First-principles data

r²SCAN run on irarsite (IrAsS) (space group P213), temperature: 300 finished: r2SCAN-BTE phonon thermal conductivity at room temperature, maximised over all directions = 35.59 W/(m·K), lattice contribution to the thermal conductivity along the least conducting axis at room temperature, calculated by solving the BTE with the r²SCAN functional = 35.59 W/(m·K), r2SCAN Boltzmann-transport lattice thermal conductivity anisotropy (highest/lowest direction) at room temperature = 1.00, direction-averaged phonon thermal conductivity of the isotopically pure crystal at room temperature from the Boltzmann transport equation with r2SCAN = 35.94 W/(m·K), average relative linewidth ⟨Γ/ω⟩ at room temperature from the r2SCAN phonon Boltzmann equation = 0.2 %, thermal-conductivity-weighted median phonon mean free path at room temperature from r2SCAN BTE calculations = 204.4 nm
GGA-PBEsol run on AuSn3Sb6 (space group R-3m), wavelength: 633, thickness: 10 finished: b* (yellowness/blueness) = 0.00, C* = 0.00, solar absorptivity of a planar surface = 10 %, daylight transmittance at a film thickness of 10 nm = 18 %, hyperbolic bandwidth = 0.00 eV, difference in reflectivity between polarization directions at a wavelength of 633 nm = 2 points
HSE run on MgH2 (space group I4_1/amd, no. 141) finished: calculated minimum direct band gap = 5.80 eV
r2SCAN+rVV10 run on KCu4P2 (space group R-3m, no. 166) finished: largest minus smallest principal plasma frequency = 4.76 eV
r²SCAN run on VAlB4 (space group Pmmm) finished: calculated E_gap = 0.00 eV
HSE run on SrAl2As2 (space group R-3m, no. 166) finished: calculated minimum direct band gap = 1.26 eV
GGA-PBEsol run on AgCdAl8 (space group R3m) finished: net spin moment = 0.00 Bohr magnetons per atom
r²SCAN run on Hg26Pb15Se11 (space group P4/mmm, no. 123) finished: calculated E_gap = 0.00 eV
HSE run on rock-salt ZnO (space group Fm-3m) finished: calculated minimum direct band gap = 3.96 eV; vs experimental value: ZnO (wurtzite, P63mc): band gap 3.37 eV (bulk)
Boltzmann equation in PET-MAD, on a structure that the potential relaxed and DFT didn't run on K3Na3P2 (space group P21/m), temperature: 300 finished: average lattice thermal conductivity at room temperature from the Boltzmann transport equation with a machine-learned potential = 0.76 W/(m·K), largest eigenvalue of the κl tensor at room temperature (MLIP + BTE) = 0.85 W/(m·K), LTC in the most thermally resistive direction at room temperature from the phonon Boltzmann equation with MLIP force constants = 0.67 W/(m·K), max-to-min anisotropy ratio of the phonon thermal conductivity at room temperature from BTE calculations with a machine-learned force field = 1.27, orientation-averaged phonon thermal conductivity at room temperature excluding phonon-isotope scattering (BTE with MLIP force constants) = 0.76 W/(m·K), phonon ⟨Γ/ω⟩ at room temperature (MLIP, BTE) = 6.9 %
a calculation of effective masses (r2SCAN on HSE06+D3's structure, without spin-orbit coupling) run on InTeI (space group Pca2_1, no. 29) finished: hole effective mass in the lightest direction = 1.47 mₑ, hole effective mass in the heaviest direction = 2.22 mₑ, energy separation to the next band at the valence band maximum = 0.01 eV, smallest splitting between the lowest and next conduction bands near the conduction band minimum = 0.00 eV, closest approach in energy of the top valence band to the next lower band around the VBM = 0.00 eV
r²SCAN run on Tl2MoSe4 (space group I-42m) finished: net spin moment = 0.00 Bohr magnetons per atom
r2SCAN+rVV10, from the optical spectrum run on BaZnGe (space group P63/mmc) finished: ωp,intra = 1.92 eV
r2SCAN, of the electrons alone, at long wavelengths run on marcasite-type RuAs2 finished: index of refraction = 4.446, birefringence Δn = 0.750
GGA-PBEsol run on La3GaH (space group Pm-3m, no. 221) finished: average volume per atom = 23.6 Å³ per atom
r²SCAN run on Cs4CaF6 (space group R-3m) finished: calculated E_gap = 5.61 eV
r2SCAN, from the elastic constants run on Li2GeS3 (space group Cmc2_1, no. 36) finished: longitudinal sound velocity vl (polycrystalline average) = 4.92 km/s, polycrystalline shear wave velocity vs = 2.59 km/s, θD from the elastic constants Cij = 313 K
r2SCAN+rVV10, for the best-conducting or the mean polarisation run on ordered Ba0.5Sr0.5Bi3 (space group Fm-3m, no. 225) finished: Epl of the lowest plasmon mode (best-conducting or average polarization) = 10.72 eV
r2SCAN+rVV10 run on GaGeTe (space group R-3m) finished: average volume per atom = 27.7 Å³ per atom
r2SCAN+rVV10 run on Li2MoO3S (space group Pmn2_1, no. 31) finished: net spin moment = 0.00 Bohr magnetons per atom
r²SCAN run on LiZrIn2 (space group Cmmm, no. 65) finished: average volume per atom = 21.4 Å³ per atom
r²SCAN run on CsPbF3 (space group R3c) finished: ε∞ = 2.83
r2SCAN+rVV10 run on NaBO2 (space group P2_1, no. 4) finished: average volume per atom = 10.1 Å³ per atom; vs experimental value: NaBO2 (R-3c): volume 11.08 Å³/atom (diffraction)
HSE run on cubic double perovskite Pb2MgWO6 finished: average volume per atom = 12.6 Å³ per atom; vs experimental value: Pb2MgWO6 (Pnma): volume 12.88 Å³/atom (diffraction)
r²SCAN run on In3VSe4 (space group I-43m, no. 217) finished: net spin moment = 0.00 Bohr magnetons per atom
r²SCAN run on Tl2Ge4O9 (space group P63/m) finished: volumetric mass density = 6.64 g/cm³, formation energy with respect to competing phases = 18 meV atom⁻¹, crystal binding energy relative to isolated atoms = 4.63 eV atom⁻¹
r2SCAN+rVV10 run on B2 ZnTe finished: calculated E_gap = 0.00 eV; vs experimental value: ZnTe (F-43m): band gap 2.26 eV (bulk)
r²SCAN run on HoPd4Ge3 (space group P4/mmm) finished: ΔHf = -0.67 eV atom⁻¹
the learned potential PET-MAD, at its own relaxed structure and not DFT's run on CsPdBi (space group P2_13, no. 198) finished: MLIP-relaxed volume = 35.79 Å³ per atom, formation energy (MLIP relaxation, no DFT) = -0.330 eV atom⁻¹, energy above hull after MLIP-only relaxation = 114 meV atom⁻¹
r2SCAN, of the electrons alone, at long wavelengths run on GeSb2Se3S (space group R3m, no. 160) finished: birefringence Δn = 1.390, index of refraction = 4.855
r2SCAN+D4 run on CuNbCl6 (space group P3, no. 143) finished: average volume per atom = 24.6 Å³ per atom
r²SCAN run on KNbO3 (space group P6_3/mmc, no. 194) finished: volumetric mass density = 4.37 g/cm³, formation energy with respect to competing phases = 59 meV atom⁻¹, crystal binding energy relative to isolated atoms = 5.88 eV atom⁻¹; vs experimental value: KNbO3 (rhombic, Amm2): density 4.64 g/cm³